Calculated properties

[DFT (PBEsol)] Pb5Se4Te (space group R3m): hole effective mass mh* harmonically averaged over directions = 0.499 m0
[DFT (r2SCAN)] CsKSn2As2 (space group P3m1): electron effective mass = 0.14 m0
[hybrid DFT (HSE06)] Ta2W3Mo4 (space group P-3m1): E_form = -0.15 eV/atom
[RS-DDH] KInMo2O8 (space group P-3m1): calculated min. direct gap = 7.260 eV
[vdW-DF-cx] VRu2Ga (space group P42/mmc) (remark: doubtful: it includes the strain energy of another functional's geometry): ΔE vs. Fm-3m order = 52.83 meV per atom
[DFT (PBEsol)] BaAl (space group P-1): volume per atom = 33.9 Å³ per atom
[vdW-DF3-opt1] Cu2GeS3 (space group Imm2), +1.5% biaxial strain in the (001) plane, other dimensions held: calculated VBM–CBM gap = 0.00 eV; vs measured: unstrained Cu2GeS3 (Cc): band gap 1.59 eV (exciton photoluminescence)
[hybrid DFT (HSE06)] Rb3RhH6 (space group Fm-3m): volume per atom = 16.6 Å³ per atom
[PET-MAD-S 1.6 (machine-learned potential)] CdZrF6 (space group P-31c), -1.5% biaxial strain in the (0001) plane: energy relative to the unstrained structure = 0.631 meV per atom, mean biaxial stress (tension positive) = -0.450 GPa
[SevenNet-l3i5+D3(BJ) (machine-learned potential)] ZrSn3SSe7 (space group P3m1) (remark: without LO-TO splitting): highest optical phonon frequency at Γ = 293 cm^-1
[hybrid DFT (HSE06)] MgZn3SeTe3 (space group Amm2): calculated min. direct gap = 1.627 eV
[PET-MAD-S 1.6 (machine-learned potential)] Ga5AlN2As4 (space group P3m1): K0 = 85 GPa